{"formula": "CsTa3Se6", "sg": "P-62m", "xc": "GGA-PBE", "cell volume per atom [A^3/atom]": 29.8}
{"formula": "TbNi2GeP", "sg": "I4mm", "xc": "r²SCAN", "cell volume per atom [A^3/atom]": 14.9}
{"formula": "Pb3ZnGe5O14", "sg": "P321", "xc": "GGA-PBEsol", "cell volume per atom [A^3/atom]": 13.4}
{"formula": "Ba2BiNbO6", "sg": "Fm-3m", "xc": "r²SCAN", "cell volume per atom [A^3/atom]": 15.9}
{"formula": "Ni4Tl2As3", "sg": "R3m", "xc": "r²SCAN", "cell volume per atom [A^3/atom]": 16.9}
{"formula": "SnO2", "sg": "P-31m", "xc": "r²SCAN+rVV10", "cell volume per atom [A^3/atom]": 11.8, "experiment": "SnO2 (P42/mnm): volume = 11.91 Å³/atom (diffraction)"}
{"formula": "KNa2CuO2", "sg": "I4mm", "xc": "r²SCAN", "cell volume per atom [A^3/atom]": 16.8}
{"formula": "CsTlO", "sg": "C2/m", "xc": "r²SCAN+rVV10", "cell volume per atom [A^3/atom]": 27.4}
{"formula": "As2O5", "sg": "P212121", "xc": "r²SCAN", "cell volume per atom [A^3/atom]": 12.2, "experiment": "volume = 12.07 Å³/atom (diffraction)"}
{"formula": "tetragonal BiOI", "sg": "P4/nmm", "xc": "r²SCAN+rVV10", "cell volume per atom [A^3/atom]": 24.5, "experiment": "volume = 24.16 Å³/atom (diffraction)"}
{"formula": "NiAlSi", "sg": "F-43m", "xc": "r²SCAN", "cell volume per atom [A^3/atom]": 13.7}
{"formula": "Ni4GeP", "sg": "P21/m", "xc": "r²SCAN", "cell volume per atom [A^3/atom]": 11.4}